Calculated properties

compound, space group, case, experiment, theory, remark, result
CdPbSe2, P-4m2, -, -, PBEsol, doubtful, static dielectric constant 12.6
O3-sodium cobalt oxide, -, -, -, PBEsol, -, effective mass of electrons 1.06 mₑ
hafnium nitride (HfN), "P6_3/mmc, hexagonal", on the lattice of NbN, "unstrained HfN (Fm-3m): resistivity = 32 μΩ cm (300 K); unstrained HfN (fcc, Fm-3m): resistivity = 33 μΩ cm", r²SCAN, -, lowest q = 0 optical phonon frequency ν_opt (minus sign if imaginary) 141.0 cm-1; ρ_ph(300 K) in the ab plane 20.25 μΩ·cm; ρ_ph(300 K) along c 8.245 μΩ·cm; electron-phonon coupling constant λ 0.456; electron mean free path at room temperature 7.949 nm
alpha-quartz silica, "P3_121, trigonal", +1.5% biaxial strain in the (0001) plane, -, Vashishta (force field), -, strain energy 1.304 meV atom⁻¹; half-trace of the in-plane stress tensor (compression negative) 1.078 GPa
A15 IrV3, -, -, Debye temperature = 445 K (A15), PBEsol, -, isotropic aggregate V_P 6.352 km/s; polycrystalline transverse sound velocity 3.491 km/s; Debye temperature Θ_D from the average sound velocity 489.9 K
CaZnC2O6, R-3, -, -, r²SCAN, -, effective mass of electrons 1.05 mₑ
rock salt calcium sulfide, "Fm-3m, cubic", -, band gap = 4.43 eV, GW (G₀W₀@LDA), -, calculated bandgap energy 4.12 eV
NiAs-type SnAu, -, at 6 GPa, -, PBEsol, -, volume change -5.508 %
defect chalcopyrite cadmium thiogallate, -, -, "hole mass = 0.59 m_e (single crystal, 10 K, analysis of measured exciton spectra)", PBEsol, -, harmonic mean of the directional hole effective masses 0.471 mₑ; polycrystalline shear modulus in the Voigt-Reuss-Hill approximation 22.82 GPa; Young's modulus (Voigt–Reuss–Hill average) 57.79 GPa; elastic stiffness coefficient c11 60.17 GPa; elastic stiffness coefficient c12 27.13 GPa
AlBaGeH, "P3m1, trigonal", -, -, PET-OMAD-S (machine-learned potential), -, elastic stiffness coefficient c44 39.55 GPa; Hill-averaged Poisson ratio 0.198; isotropic aggregate V_P 4.452 km/s; polycrystalline transverse sound velocity 2.733 km/s; Debye temperature Θ_D from the average sound velocity 326.8 K
HfBeSi, "P6_3/mmc, hexagonal", -, -, PBEsol, -, lattice parameter along the a axis 3.688 angstrom; c lattice constant 7.032 angstrom; density ρ 8.645 g cm⁻³; average nearest-neighbour interatomic distance 2.340 angstrom
wurtzite AlN, P63mc, +1% biaxial strain in the (0001) plane, "unstrained AlN (hP4, P63mc): a = 3.11 Å; unstrained AlN (wurtzite, P63mc): density = 3230 kg/m³ (300 K)", PBEsol, -, lattice parameter along the a axis 3.152 angstrom; c lattice constant 4.964 angstrom; density ρ 3.187 g cm⁻³; average nearest-neighbour interatomic distance 1.907 angstrom; shortest Al nearest-neighbour distance 1.907 angstrom; first-shell Al bond distance (max.) 1.911 angstrom
spinel zinc silicate, -, -, "Zn2SiO4 (willemite, R-3): band gap = 5.4 eV", HSE06@PBE, -, calculated minimum direct energy gap 4.536 eV
InBN2, P-4m2, -1% biaxial strain in the (001) plane, -, GW (G₀W₀@PBE), -, calculated minimum direct energy gap 1.494 eV
rock salt calcium telluride, -, +1% biaxial strain in the (001) plane, unstrained CaTe (Fm-3m): optical gap = 4.1 eV, GW (G₀W₀@PBE), -, calculated bandgap energy 2.81 eV
LaTl, Pm-3m, on the lattice of CaTl, -, r²SCAN, -, calculated bandgap energy 0.00 eV